DFT results

beta-Y2Si2O7 (No. 12) | r2SCAN+rVV10 | shear modulus of elasticity 61 GPa | E 162 GPa [experimental value: shear modulus 65 GPa, Young's modulus 188 GPa (beta (type C), ceramic, 300 K, nanoindentation)]
trigonal CdPtCs2 (No. 164) | DFT-PBEsol | shear modulus of elasticity 7 GPa | E 19 GPa
monoclinic Al2Ni2NaGe2SbO12 (No. 5) | r2SCAN+U | shear modulus of elasticity 36 GPa | E 93 GPa
rhombohedral Zr4RbO2N3 (No. 160) | DFT (r2SCAN) | shear modulus of elasticity 96 GPa | E 243 GPa
trigonal Lu2SeS2 (No. 152) | r2SCAN+rVV10 | shear modulus of elasticity 32 GPa | E 85 GPa
tetragonal SnCo2Ti2Sb (No. 115) | DFT (r2SCAN) | shear modulus of elasticity 55 GPa | E 146 GPa
CuNb4S8 (F-43m) | DFT-PBEsol | shear modulus of elasticity 30 GPa | E 81 GPa
Co3Ni4Ga5 (P-3m1) | DFT (r2SCAN) | shear modulus of elasticity 56 GPa | E 153 GPa
AlTa2O6 (P42/mnm) | DFT (r2SCAN) | shear modulus of elasticity 131 GPa | E 336 GPa
hexagonal Ti3Mg2O8 (No. 186) | DFT (r2SCAN) | shear modulus of elasticity 70 GPa | E 181 GPa
trigonal PtNi (No. 164) | DFT (r2SCAN) | shear modulus of elasticity 79 GPa | E 214 GPa
hexagonal IrMoB (No. 186) | DFT (r2SCAN) | shear modulus of elasticity 144 GPa | E 374 GPa
triclinic Ta4Mg5O15 (No. 1) | DFT (r2SCAN) | shear modulus of elasticity 83 GPa | E 210 GPa
pre-perovskite PbTiO3 (I4/m) | DFT (r2SCAN) | shear modulus of elasticity 42 GPa | E 104 GPa [experimental value: PbTiO3 (P4mm): Young's modulus 81 GPa (298 K)]
orthorhombic Sc2Te3 (No. 70) | r2SCAN+rVV10 | shear modulus of elasticity 28 GPa | E 69 GPa
tetragonal CdMgGe2As4 (No. 82) | r2SCAN+rVV10 | shear modulus of elasticity 30 GPa | E 77 GPa
hexagonal Co2Ni2Se5 (No. 194) | r2SCAN+rVV10 | shear modulus of elasticity 40 GPa | E 102 GPa
monoclinic RhAlLa2O6 (No. 14) | DFT (r2SCAN) | shear modulus of elasticity 81 GPa | E 213 GPa
hexagonal Nb2Hf2C3As (No. 194) | DFT-PBEsol | shear modulus of elasticity 148 GPa | E 369 GPa
Ga(OH)2Cl (P21/c) | DFT (r2SCAN) | shear modulus of elasticity 15 GPa | E 38 GPa
ilmenite CdTiO3 (R-3) | DFT-PBEsol | shear modulus of elasticity 52 GPa | E 142 GPa [experimental value: CdTiO3 (perovskite, Pnma): shear modulus 98 GPa (isotropic aggregate)]
rhombohedral GeSi4As (No. 166) | r2SCAN+rVV10 | shear modulus of elasticity 52 GPa | E 126 GPa
monoclinic AlMg2Ac5Si2N10 (No. 11) | r2SCAN+rVV10 | shear modulus of elasticity 68 GPa | E 175 GPa
orthorhombic Au2CuZr6 (No. 69) | DFT-PBEsol | shear modulus of elasticity 45 GPa | E 120 GPa
Mg3W2Mo2N8H2 (P-3m1) | r2SCAN+rVV10 | shear modulus of elasticity 136 GPa | E 322 GPa
monoclinic Nd2GeO4 (No. 12) | DFT (r2SCAN) | shear modulus of elasticity 52 GPa | E 136 GPa
orthorhombic Sc4LaGeN3 (No. 63) | DFT (r2SCAN) | shear modulus of elasticity 76 GPa | E 186 GPa
monoclinic CuLiSiS3 (No. 4) | r2SCAN+rVV10 | shear modulus of elasticity 27 GPa | E 71 GPa
hexagonal GaPtHf (No. 190) | DFT (r2SCAN) | shear modulus of elasticity 87 GPa | E 226 GPa
tetragonal In4Se5S (No. 119) | r2SCAN+rVV10 | shear modulus of elasticity 16 GPa | E 43 GPa
L21 AlTiPd2 | DFT (r2SCAN) | shear modulus of elasticity 33 GPa | E 92 GPa
tetragonal Al2PdNi5 (No. 123) | DFT (r2SCAN) | shear modulus of elasticity 92 GPa | E 238 GPa